* CaC2-type BaO$_2$: PBE0@PBE theoretical largest spacing between adjacent energy levels near the Fermi level 4.745 eV, theoretical E$_{LUMO}$ − E$_{HOMO}$ 4.745 eV
* K$_2$NaCl$_3$ (space group #164), Se$_{Cl}$ center (next to 6 K), biaxial ε$_∥$ = +1.5% in (0001) ({111} in cubic indices), 16.7% Se: PBE0 theoretical largest spacing between adjacent energy levels near the Fermi level 2.787 eV, theoretical E$_{LUMO}$ − E$_{HOMO}$ 0.000 eV, net spin magnetic moment per cell 1 μB, largest on-site spin moment 0.614 μB
* Mg$_2$GeSiO$_6$ (space group #146), Sn$_{Mg}$ center (site 2 of 2), substitution level 1/8: HSE06@PBE theoretical largest spacing between adjacent energy levels near the Fermi level 3.463 eV, theoretical E$_{LUMO}$ − E$_{HOMO}$ 3.142 eV
* Ge7Si5 (space group R3): PBEsol theoretical largest spacing between adjacent energy levels near the Fermi level 0.229 eV, theoretical E$_{LUMO}$ − E$_{HOMO}$ 0.229 eV
* TeSO$_6$ (space group #148): HSE06@PBE theoretical largest spacing between adjacent energy levels near the Fermi level 2.817 eV, theoretical E$_{LUMO}$ − E$_{HOMO}$ 2.817 eV
* In$_2$GaAlO$_6$ (space group #187): HSE06 theoretical largest spacing between adjacent energy levels near the Fermi level 3.552 eV, theoretical E$_{LUMO}$ − E$_{HOMO}$ 3.552 eV
* Al$_3$PAs$_2$ (space group #156), O$_{i}^{0}$ center, simulation box of 36 atoms: HSE06@PBE theoretical largest spacing between adjacent energy levels near the Fermi level 2.023 eV, theoretical E$_{LUMO}$ − E$_{HOMO}$ 2.023 eV
* InGaN2 (space group R3m), neutral In vacancy, 28-atom cell: PBE0@PBE theoretical largest spacing between adjacent energy levels near the Fermi level 1.403 eV, theoretical E$_{LUMO}$ − E$_{HOMO}$ 1.403 eV, net spin magnetic moment per cell 3 μB, largest on-site spin moment 0.263 μB; vs expt.: In0.5Ga0.5N (alloy, wurtzite, P63mc): band gap 1.75 eV (film, 295 K, optical absorption)